Simulation summary

| Formula | Space group | Functional | Remark | Calculated energy gap [eV] | experiment |
|---|---|---|---|---|---|
| Cu$_{6}$CaO$_{8}$ | Fm-3m | HSE06 | - | 0.00 | - |
| CuLuO$_{3}$ | Pnma | HSE06 | - | 1.78 | - |
| Al$_{2}$InSb$_{3}$ | Cc | DD-r²SCANH with spin-orbit coupling | - | 1.50 | - |
| HfOS | P4/nmm | DD-RSH-CAM with spin-orbit coupling | - | 1.89 | - |
| Al$_{2}$MgSe$_{4}$ | R-3m | HSE06+D3 | - | 2.26 | - |
| ScSCl | Pmmn | DD-r²SCANH | - | 3.64 | - |
| Ba3Mg8V(PO4)8 | P-3 | r²SCAN0 | - | 4.70 | - |
| Ca$_{7}$LiSi$_{8}$Te$_{8}$O$_{48}$ | P1 | r²SCANh | - | 1.46 | - |
| In$_{2}$Ge$_{2}$O$_{7}$ | P2$_{1}$/c | r²SCAN+rVV10 | - | 2.60 | In2Ge2O7 (C2/m): band gap = 4.43 eV |
| sulvanite VCu$_{3}$S$_{4}$ | - | DD-r²SCANH with spin-orbit coupling | - | 2.14 | band gap = 1.55 eV (powder, optical spectroscopy) |
| Zn$_{2}$PN$_{3}$ | Cmc2$_{1}$ | evGW0 | - | 4.71 | band gap = 4.2 eV (powder, N K-edge X-ray emission and absorption spectroscopy) |
| Li3NdSe3 | R-3 | HSE06 | 4f levels left out | 3.21 | - |